Crystal	Symmetry	Case	Method	Result	experimental value
Bi2AuIrBa	P21/m, monoclinic	-	r2SCAN+rVV10	size of the Ir NMR quadrupolar coupling C_Q 124 MHz; highest Ir NQR frequency 62.5 MHz; principal EFG component V_zz at the Au site -5.04 ×10²¹ V/m²; asymmetry parameter of the electric field gradient at Au 0.26; size of the Au NMR quadrupolar coupling C_Q 66.7 MHz; highest Au NQR frequency 33.7 MHz	-
IrY4Te2S	P2/m, monoclinic	-	r2SCAN+rVV10	principal EFG component V_zz at the Ir site -28.8 ×10²¹ V/m²; asymmetry parameter of the electric field gradient at Ir 0.29; size of the Ir NMR quadrupolar coupling C_Q 568 MHz; highest Ir NQR frequency 288 MHz	-
GaxFe1−xN (x = 0.25)	F-43m, cubic	substitutionally disordered alloy	r²SCAN	enthalpy of mixing 45.4 meV/atom; regular-solution interaction parameter 0.485 eV per shared site; net spin magnetic moment per atom 0.00 Bohr magnetons per atom; deviation from Vegard's law, (V − V_Vegard)/V_Vegard 1.1 %	-
LaIrZnAl	R3m	-	r²SCAN	principal EFG component V_zz at the Ir site 34.1 ×10²¹ V/m²; asymmetry parameter of the electric field gradient at Ir 0.00	-
Ga3In5	Cmmm, orthorhombic	-	r²SCAN	energy above the convex hull 78 meV/atom	-
B6P	R-3m, rhombohedral	O(P) defect	HSE	(+/0) level relative to the valence band maximum 0.36 eV; (+/0) level's depth below the conduction band minimum 2.85 eV; (0/-) level relative to the valence band maximum 2.17 eV; (0/-) level's depth below the conduction band minimum 1.05 eV	-
NbBa2O4	P21/c, monoclinic	-	HSE	largest sphere-integrated Nb moment magnitude 0.15 Bohr magnetons	-
ureyite (CrNaSi2O6)	-	-	r2SCAN+SOC	magnetocrystalline anisotropy constant 0.051 MJ/m³; magnetocrystalline anisotropy energy 0.034 meV per magnetic atom	-
FePS	P21/c, monoclinic	-	HSE06+SOC	intrinsic S at T = 600 K (DOS scattering model) 843 uV/K; intrinsic S at T = 900 K (DOS scattering model) 501 uV/K	-
AgZnPS4	Pna21	electrons	HSE06+SOC	maximum S²σ/τ at room temperature for abs(S) ≥ 100 μV/K 11 ×10¹⁰ W/(m K² s)	-
AuCu2Pt	P4/mmm, tetragonal	-	r²SCAN	principal EFG component V_zz at the Pt site 6.66 ×10²¹ V/m²; asymmetry parameter of the electric field gradient at Pt 0.00	-
melilite-type Be2Ho2SiO7	-	-	r²SCAN	n_o 1.880; refractive index for polarisation parallel to the c-axis 1.837	-
MnPt2Au	I4/mmm	197Au Mössbauer spectrum	r²SCAN	ΔE_Q(Au) -1.22 mm/s; principal EFG component V_zz at the Au site -11.5 ×10²¹ V/m²; asymmetry parameter of the electric field gradient at Au 0.00	-
Ir3FeLa2P4	P-4m2, tetragonal	-	r2SCAN+SOC	magnetocrystalline anisotropy constant 0.27 MJ/m³; magnetocrystalline anisotropy energy 0.29 meV per magnetic atom	-
chalcostibite CuSbS2	Pnma	on the r2SCAN+rVV10 structure	G0W0@PBE	calculated lowest direct bandgap 1.61 eV	smallest direct gap = 1.41 eV (orthorhombic chalcostibite, powder, UV-VIS-NIR diffuse reflectance)
KAuCO3	Ibca	-	r²SCAN	principal EFG component V_zz at the Au site -21.0 ×10²¹ V/m²; asymmetry parameter of the electric field gradient at Au 0.44	-
IrFeLaGe2	I-4m2, tetragonal	-	r2SCAN+SOC	magnetocrystalline anisotropy constant 3.56 MJ/m³; magnetocrystalline anisotropy energy 2.1 meV per magnetic atom	-
NiIr2O6	P42/mnm	-	r2SCAN+U	size of the Ir NMR quadrupolar coupling C_Q 411 MHz; highest Ir NQR frequency 208 MHz	-
Ba2Te3O10	C2/m, monoclinic	-	r²SCAN	hydrostatic pressure coefficient of the energy gap -172 meV/GPa	-
In2AuMg	Cmcm, orthorhombic	197Au Mössbauer resonance	r²SCAN	ΔE_Q(Au) 0.50 mm/s; principal EFG component V_zz at the Au site 4.50 ×10²¹ V/m²; asymmetry parameter of the electric field gradient at Au 0.55	-
CuZn2MnSe4	I-42m	-	r2SCAN+SOC	magnetocrystalline anisotropy constant -0.20 MJ/m³; magnetocrystalline anisotropy energy -0.22 meV per magnetic atom	-
Ti2WAu	P4/mmm	197Au Mössbauer spectrum	r²SCAN	ΔE_Q(Au) -2.75 mm/s; principal EFG component V_zz at the Au site -25.9 ×10²¹ V/m²; asymmetry parameter of the electric field gradient at Au 0.00	-
Zn4Au2Cu5	C2/m, monoclinic	-	r²SCAN	principal EFG component V_zz at the Au site 5.74 ×10²¹ V/m²; asymmetry parameter of the electric field gradient at Au 0.88; size of the Au NMR quadrupolar coupling C_Q 75.9 MHz; highest Au NQR frequency 42.6 MHz	-
TaCrLi4O6	C2, monoclinic	-	r2SCAN+SOC	orbital moment per Cr atom for M ∥ [1 0 0.13] -0.022 Bohr magnetons	-